Calculated properties

When Ca1 O6 Pd1 Y2 in P2₁/c, #14 is calculated with r2SCAN meta-GGA (remark: has imaginary modes; without LO-TO splitting), the highest-frequency Γ mode without LO–TO splitting is 641 cm⁻¹.
When InMoSbO6 in P42nm is calculated with r2SCAN meta-GGA (remark: without LO-TO splitting), the highest-frequency Γ mode without LO–TO splitting is 745 cm⁻¹.
We ran r2SCAN+U on GaTiF5 in C2/c (remark: has imaginary modes; without LO-TO splitting) and found that its highest-frequency Γ mode without LO–TO splitting is 628 cm⁻¹.
We ran r2SCAN meta-GGA on Ca2ZnMoO6 in R3 (remark: without LO-TO splitting) and found that its highest-frequency Γ mode without LO–TO splitting is 799 cm⁻¹.
When Ba2 K3 S6 U1 in C2/m, #12 is calculated with r2SCAN+rVV10 (remark: without LO-TO splitting), the highest-frequency Γ mode without LO–TO splitting is 304 cm⁻¹.
When SZO in Cmcm, #63 is calculated with r2SCAN meta-GGA (remark: has imaginary modes; without LO-TO splitting), the highest-frequency Γ mode without LO–TO splitting is 799 cm⁻¹.
When Ag3 Bi2 Cs1 K2 in R3̄m, #166 is calculated with r2SCAN+rVV10 (remark: without LO-TO splitting), the highest-frequency Γ mode without LO–TO splitting is 179 cm⁻¹.
When Al8 Ca1 Fe4 in I4/mmm, #139 is calculated with r2SCAN meta-GGA (remark: without LO-TO splitting), the highest-frequency Γ mode without LO–TO splitting is 378 cm⁻¹.
When dittmarite-type KMnPO₄·H₂O is calculated with r2SCAN+U (remark: has imaginary modes; without LO-TO splitting), the highest-frequency Γ mode without LO–TO splitting is 3567 cm⁻¹.
We ran r2SCAN meta-GGA on CuPt2RhO6 in Cmmm (remark: without LO-TO splitting) and found that its highest-frequency Γ mode without LO–TO splitting is 750 cm⁻¹.
We ran r2SCAN meta-GGA on As2 In2 O7 Sr1 in R32, #155 (remark: has imaginary modes; without LO-TO splitting) and found that its highest-frequency Γ mode without LO–TO splitting is 865 cm⁻¹.
We ran r2SCAN meta-GGA on Ga4 Zr5 in P6₃/mcm, #193 (remark: has imaginary modes; without LO-TO splitting) and found that its highest-frequency Γ mode without LO–TO splitting is 253 cm⁻¹.
We ran r2SCAN+U on Co1 Ge2 Mg1 O6 in P1̄, #2 (remark: without LO-TO splitting) and found that its highest-frequency Γ mode without LO–TO splitting is 840 cm⁻¹.
When LaP7 in P21/c is calculated with r2SCAN meta-GGA (remark: without LO-TO splitting), the highest-frequency Γ mode without LO–TO splitting is 493 cm⁻¹.
When Ba1 O12 Sc2 Se4 in P1̄, #2 is calculated with r2SCAN meta-GGA (remark: without LO-TO splitting), the highest-frequency Γ mode without LO–TO splitting is 882 cm⁻¹.
We ran r2SCAN+U on Cr2 Mg2 O7 in P1̄, #2 (remark: without LO-TO splitting) and found that its highest-frequency Γ mode without LO–TO splitting is 1046 cm⁻¹.
When Na2 S6 Sn2 Zn1 in Fdd2, #43 is calculated with r2SCAN+rVV10 (remark: without LO-TO splitting), the highest-frequency Γ mode without LO–TO splitting is 386 cm⁻¹.
We ran r2SCAN meta-GGA on Bi2 Mg1 Ni2 Zr1 in I4̄2d, #122 (remark: without LO-TO splitting) and found that its highest-frequency Γ mode without LO–TO splitting is 233 cm⁻¹.
When zeta-vanadium(V) oxide in C2/m, #12 is calculated with r2SCAN meta-GGA (remark: without LO-TO splitting), the highest-frequency Γ mode without LO–TO splitting is 1129 cm⁻¹. As measured, V2O5 (Pmmn) has a highest zone-centre phonon of 992 cm⁻¹ (Raman spectroscopy).
When Ag6 As2 O13 V2 in C2/c, #15 is calculated with r2SCAN meta-GGA (remark: without LO-TO splitting), the highest-frequency Γ mode without LO–TO splitting is 904 cm⁻¹.
We ran r2SCAN meta-GGA on Ba2 Nb1 O6 Rh1 in Fm3̄m, #225 (remark: without LO-TO splitting) and found that its highest-frequency Γ mode without LO–TO splitting is 774 cm⁻¹.
When Cr1 Cu2 In1 O4 in P3̄m1, #164 is calculated with r2SCAN+U (remark: without LO-TO splitting), the highest-frequency Γ mode without LO–TO splitting is 733 cm⁻¹.
We ran r2SCAN meta-GGA on Ca2 Mg1 O6 Pt1 in P2₁/c, #14 (remark: without LO-TO splitting) and found that its highest-frequency Γ mode without LO–TO splitting is 700 cm⁻¹.
When Ba2 Ca1 F6 in Immm, #71 is calculated with r2SCAN meta-GGA (remark: without LO-TO splitting), the highest-frequency Γ mode without LO–TO splitting is 336 cm⁻¹.
We ran r2SCAN+U on U2O(PO4)2 in Cmce (remark: without LO-TO splitting) and found that its highest-frequency Γ mode without LO–TO splitting is 1244 cm⁻¹.
We ran r2SCAN meta-GGA on cubic pyrochlore scandium pyrogermanate (remark: has imaginary modes; without LO-TO splitting) and found that its highest-frequency Γ mode without LO–TO splitting is 841 cm⁻¹.
When Ca2 O6 W1 Zn1 in C2/m, #12 is calculated with r2SCAN meta-GGA (remark: without LO-TO splitting), the highest-frequency Γ mode without LO–TO splitting is 840 cm⁻¹.
When NiRhF4 in P-1 is calculated with r2SCAN+U (remark: without LO-TO splitting), the highest-frequency Γ mode without LO–TO splitting is 601 cm⁻¹.
When PZO in I4/mcm, #140 is calculated with r2SCAN meta-GGA (remark: has imaginary modes; without LO-TO splitting), the highest-frequency Γ mode without LO–TO splitting is 790 cm⁻¹.
We ran r2SCAN+rVV10 on Cs4 Ga2 Se5 in P1̄, #2 (remark: without LO-TO splitting) and found that its highest-frequency Γ mode without LO–TO splitting is 278 cm⁻¹.
When Sn2Se3S in P-1 is calculated with r2SCAN+rVV10 (remark: without LO-TO splitting), the highest-frequency Γ mode without LO–TO splitting is 297 cm⁻¹.
We ran r2SCAN+rVV10 on tantalum trisulfide in P2₁/m, #11 (remark: without LO-TO splitting) and found that its highest-frequency Γ mode without LO–TO splitting is 397 cm⁻¹.